Calculated properties

| Formula | Space group | Case | lab value | Functional | Theoretical smallest direct gap [eV] |
|---|---|---|---|---|---|
| cubic BaZrO3 | - | -2.25% isotropic strain within the (001) plane | unstrained BaZrO3 (cubic perovskite, Pm-3m): smallest direct gap 4.89 eV (UV-visible transmittance) | HSE06@PBE | 5.223 |
| SnSiO3 | Amm2 | - | - | DFT (LDA) | 2.391 |